First-principles data

r2SCAN gives intermetallic CoNi$_{2}$Pt [No. 10] a net spin moment of 0.95 μB/atom.

r2SCAN predicts that Ba4MnNbO8 [Cmmm] has a net spin moment of 0.00 μB/atom.

HSE06 gives 1T-MnTe$_{2}$ a net spin moment of 1.05 μB/atom.

PBEsol gives BiMnO$_{3}$ (bismuth manganese oxide) [No. 221] a net spin moment of 0.74 μB/atom. In experiments on BiMnO3 (phase not stated), the saturation moment per atom is 0.72 μB (bulk, low temperature, per perovskite unit cell).

PBE predicts that rutile CrO2 [P42/mnm] (remark: not the ground state) has a net spin moment of 0.00 μB/atom. Experiment gives it a saturation moment per atom of 0.69 μB (0 K).

PBE gives NaFe$_{2}$O$_{3}$ (sodium iron oxide) [No. 164] (-0.75% [1$\bar{1}$00] uniaxial strain) (remark: not the ground state) a net spin moment of 1.50 μB/atom.

PBEsol gives WVSe4 [P-6m2] (on the lattice of WMoSe4) a net spin moment of 0.14 μB/atom.

PBE predicts that CsFeS2 [Immm] (+0.5% uniaxial strain along [010]) (remark: doubtful: it relaxed to a cell whose proportions differ from the given one's by over 8%) has a net spin moment of 0.00 μB/atom.

PBE+U gives Au2NiF5 [Cmcm] a net spin moment of 0.00 μB/atom.

r2SCAN predicts that Co$_{4}$GeTi [No. 187] (remark: doubtful) has a net spin moment of 0.60 μB/atom.

PBEsol predicts that NiCo2AgAl2 [P-4m2] (on the lattice of NiCo2CuAl2) has a net spin moment of 0.49 μB/atom.

PBEsol predicts that Ta2VRu3Si3 [Amm2] (on the lattice of Zr2VRu3Si3) has a net spin moment of 0.14 μB/atom.

LDA gives ZrCo$_{7}$Si$_{8}$ (zirconium cobalt silicide) [No. 47] a net spin moment of 0.04 μB/atom.

PBEsol gives Sr$_{3}$Fe$_{2}$O$_{5}$Br$_{2}$ [No. 139] a net spin moment of 0.66 μB/atom.

PBE gives VWO5 [Amm2] a net spin moment of 0.12 μB/atom.

PBEsol predicts that NbMo$_{2}$CrN$_{4}$ (niobium molybdenum chromium nitride) [No. 10] (+0.75% [100] uniaxial strain) has a net spin moment of 0.05 μB/atom.

LDA predicts that awaruite (Ni$_{3}$Fe) has a net spin moment of 1.17 μB/atom. When it is measured, the saturation moment per atom is 1.183 μB (magnetic induction).

TPSS predicts that Sr2TiRuO6 [P4/mbm] has a net spin moment of 0.20 μB/atom.

vdW-DF-C09 gives intermetallic Fe$_{2}$Ni [No. 164] a net spin moment of 1.93 μB/atom.

PBE predicts that intermetallic Ti$_{4}$FeIr$_{2}$Co [No. 166] has a net spin moment of 0.28 μB/atom.

PBE+U gives FeTaF$_{6}$ (iron tantalum fluoride) [No. 132] a net spin moment of 0.38 μB/atom.

PBEsol gives murashkoite (FeP) ((001)-plane biaxial strain: +4.5%, cell clamped out of plane) a net spin moment of 0.00 μB/atom.

optB88-vdW predicts that LiMgZnMn$_{3}$O$_{8}$ [No. 160] has a net spin moment of 0.57 μB/atom.

PBE gives FeCoSn2 [P6/mmm] a net spin moment of 0.44 μB/atom.